Simulation summary

PBE0@PBE predicts that double perovskite cesium silver antimony chloride (under uniaxial strain of -2% in the [001] direction) has a computed energy gap of 2.93 eV.
PBE gives VSnS$_{4}$ [P2/m, No. 10] a magnetic moment of 0.13 μB per atom.
PBE gives a sheet of SnSe an IP of 4.32 eV.
r²SCAN+SOC predicts that V$_{6}$BC$_{3}$ [Amm2, No. 38] (with the lattice vectors of Nb$_{6}$BC$_{3}$) has a DOS within ~0.2 eV of E$_{F}$ of 0.529 states/eV per atom.
LAK predicts that AuTlSe$_{2}$ [I$\bar{4}$m2, No. 119] ((001) biaxial strain, ε = +1%) has a DOS within ~0.2 eV of E$_{F}$ of 0.736 states/eV per atom and an average Fermi velocity of 3.814 10⁵ m/s.
HSE06@PBE gives Li$_{4}$AsH [I4$_{1}$/a, No. 88] (under uniaxial strain of -0.75% in the [001] direction) a computed direct gap E$_{g}$,dir of 2.061 eV.
r2SCAN gives W2MoSi6 [C222] (+1.5% biaxial strain in the (001) plane) a computed energy gap of 0.00 eV.
r2SCAN predicts that Mo$_{3}$Cr$_{3}$Ge$_{2}$ [R32, No. 155] has a computed energy gap of 0.00 eV.
PBE predicts that beta-cristobalite silicon dioxide [I$\bar{4}$2d, No. 122] (at a pressure of 7.5 GPa) has a change in cell volume of -21.12 %.
PW91 gives TaNbRu$_{5}$Rh [Pmm2, No. 25] a DOS within ~0.2 eV of E$_{F}$ of 1.097 states/eV per atom.
PBE predicts that CoPdSi$_{4}$ [R$\bar{3}$m, No. 166] has a ΔE$_{f}$ of -0.33 eV per atom.
PW91 predicts that BaCaHf$_{2}$O$_{6}$ [P4/mmm, No. 123] (remark: doubtful) has a directionally averaged hole effective mass (harmonic mean) of 1.262 mₑ.
PBEsol predicts that rock-salt yttrium monosulfide has a DOS within ~0.2 eV of E$_{F}$ of 0.442 states/eV per atom, an average Fermi velocity of 8.956 10⁵ m/s, an isotropic shear modulus μ (Hill approximation) of 47.34 GPa, an E$_{VRH}$ of 123.3 GPa, a C$_{11}$ of 256.9 GPa and a C$_{12}$ of 27.35 GPa. As measured, YS (Fm-3m) has a shear modulus of 48.9 GPa (from the elastic constants, on a single crystal), a Young's modulus of 125.5 GPa (single crystal, isotropic average of ultrasonic single-crystal elastic constants), a C11 of 250 GPa and a C12 of 20 GPa.
PBEsol predicts that NaCaHfNbO6 [F-43m] has a volume of 12.9 A^3/atom.
HSE06@PBE gives a nanosheet of ordered WSe$_{0.5}$Te$_{1.5}$ (uniaxial strain of +3% in the sheet plane, transverse to the shortest primitive vector) a computed energy gap of 1.53 eV.
PBEsol gives RuRh [R$\bar{3}$m, No. 166] a product of resistivity and electron mean free path in the ab plane of 3.649 10⁻¹⁶ Ω m² and a c-axis resistivity–mean free path product of 5.945 10⁻¹⁶ Ω m².